DFT results

We ran PBE on a free-standing 2D crystal of Sn<sub>2</sub>S<sub>3</sub>Se (remark: doubtful) and found that its ionisation energy is 6.55 eV. We ran PET-OMat-S (machine-learned potential) on zinc-blende GaSb (F-43m) (+0.8% uniaxial strain along [001]) and found that its strain energy is 0.360 meV atom⁻¹ and its tension-positive uniaxial stress is 0.467 GPa. We ran PBE on rock-salt silver fluoride and found that its mass per unit volume is 6.676 g/cm3, its average distance from each atom to its closest neighbor is 2.508 Å, its lattice constant a is 5.016 Å and its ⟨d<sub>NN</sub>⟩ (Ag site, 6-fold coordination) is 2.508 Å. Experimentally, AgF (Fm-3m) has a density of 7.076 g/cm³ (293 K) and a = 4.922 Å (rock salt, single crystal, 100 K, single-crystal X-ray diffraction). We ran PET-OMAD-S+D3(BJ) (machine-learned potential) on In<sub>3</sub>GaSe<sub>3</sub>S (P3m1) (biaxially strained by -1.6% in the (0001) plane) and found that its cell volume per atom is 24.9 Å³ per atom. When PtPdSi<sub>2</sub> (Pm) is calculated with SCAN, the density of states within about 0.4 eV of the Fermi energy is 0.252 states/eV per atom. We ran PW91 on a free-standing 2D crystal of TiSnS<sub>4</sub> (under an in-plane biaxial strain of +1.2%) (remark: doubtful: the gap is so narrow that the bands may be crossed or inverted) and found that its theoretical minimum direct band gap is 0.633 eV. We ran PBE on Ge (germanium) (at 3 GPa) and found that its theoretical VBM–CBM gap is 0.00 eV. When SiS<sub>2</sub> (silicon disulfide) (Pa-3) is calculated with PET-MAD-S 1.6 (machine-learned potential) (remark: doubtful: it includes the strain energy of another functional's geometry), the relative energy vs. the I-42d polymorph is 538.2 meV atom⁻¹. We ran PET-OMat-S (machine-learned potential) on WN (P63mc) and found that its cell volume per atom is 12.0 Å³ per atom. In experiments on WN (P-6m2), the volume is 10.23 Å³/atom (diffraction). We ran SevenNet-l3i5 (machine-learned potential) on Mn3AlC (Pm-3m) (at 5 GPa) and found that its cell volume per atom is 10.8 Å³ per atom. When AgCu (P4/mmm) is calculated with PBEsol, the lowest zone-centre optic mode frequency (negative when imaginary) is 152.6 cm⁻¹. We ran r2SCAN on MnFeNi<sub>2</sub> (P4/mmm) (remark: not the ground state) and found that its magnetization M is 1.95 μ_B/atom. We ran PBEsol on CoAg (P-6m2) (moments aligned ferromagnetically) and found that its magnetization M is 0.86 μ_B/atom. We ran PET-MAD-S 1.6 (machine-learned potential) on alpha-zirconium (biaxially strained by -2.4% in the (0001) plane) and found that its lowest zone-centre optic mode frequency (negative when imaginary) is 83.15 cm⁻¹. We ran PBE on NaCl (sodium chloride) and found that its cell volume per atom is 23.1 Å³ per atom. When it is measured, the volume is 22.43 Å³/atom (298 K, diffraction). We ran PBE+U on BaEu3F4Cl4 (P4mm) and found that its maximum local spin moment is 6.740 μ_B. When hexagonal copper(II) selenide (biaxially strained by +1.5% in the (0001) plane) is calculated with r2SCAN, the cell volume per atom is 20.4 Å³ per atom. Experimentally, unstrained CuSe (P63/mmc) has a volume of 19.31 Å³/atom (diffraction). We ran PBE on GeSiN<sub>2</sub>O (P2<sub>1</sub>) (remark: doubtful) and found that its orientationally averaged effective hole mass (harmonic average) is 7.551 m_0. When Pd<sub>2</sub>GeIn (C222) is calculated with r2SCAN, the longest Pd bond length in the first coordination shell is 3.036 Å. We ran LDA on a free-standing 2D crystal of WVSe<sub>3</sub>Te (same cell size and shape as WMoSe<sub>3</sub>Te) and found that its theoretical VBM–CBM gap is 0.00 eV. We ran PBEsol on cubic BAs (F-43m) (+1.12% shear strain between [110] and [001]) (remark: doubtful) and found that its effective mass of electrons is 0.29 m_0. We ran HSE06@PBE on Al3GaSb2As2 (Cmm2) (+3.6% biaxial strain in the (001) plane, other dimensions held) and found that its theoretical minimum direct band gap is 0.870 eV. When Bi2O3 (Fd-3m) is calculated with r²SCAN+D4, the effective mass of electrons is 0.54 m_0. When CuZr (Pm-3m) is calculated with r²SCAN+rVV10, the density of states within about 0.2 eV of the Fermi energy is 1.410 states/eV per atom, the mean Fermi speed is 2.866 10⁵ m/s and the maximum local spin moment is 0.001 μ_B. We ran PET-OMat-S (machine-learned potential) on TaNbP<sub>2</sub> (Imm2) and found that its cell volume per atom is 16.1 Å³ per atom. When La<sub>3</sub>FeAl<sub>2</sub>O<sub>9</sub> (P4/mmm) is calculated with LDA (remark: doubtful), the maximum local spin moment is 1.949 μ_B. We ran PBE on hexagonal gallium phosphide and found that its theoretical minimum direct band gap is 1.269 eV. Experimentally, GaP (P63mc) has a band gap of 2.19 eV (nanostructure, film, 10 K, photoluminescence excitation). We ran PBEsol on AuSn2Sb2 (Aea2) (+1% biaxial strain in the (001) plane) and found that its cell volume per atom is 25.6 Å³ per atom. We ran PBEsol on GaRu2Al (Fm-3m) and found that its single-crystal elastic constant C44 is 134.9 GPa, its isotropic Poisson ratio (VRH) is 0.288, its polycrystalline longitudinal elastic wave velocity v<sub>l</sub> is 6.314 km s⁻¹, its v<sub>t</sub> (polycrystal) is 3.444 km s⁻¹ and its θ<sub>D</sub> from the mean sound velocity is 483.1 K. When WNbSe<sub>2</sub>Te<sub>2</sub> (P3m1) is calculated with PET-MAD-S 1.6 (machine-learned potential) (remark: doubtful: it includes the strain energy of another functional's geometry), the enthalpy of formation is -0.53 eV per atom. When CoCuAl<sub>2</sub> (P4/mmm) (at 8 GPa) is calculated with EAM (force field), the cell volume per atom is 12.6 Å³ per atom. When BaPbSn2O6 (Amm2) (+1% biaxial strain in the (001) plane) is calculated with PBE+D3(BJ), the theoretical VBM–CBM gap is 0.99 eV.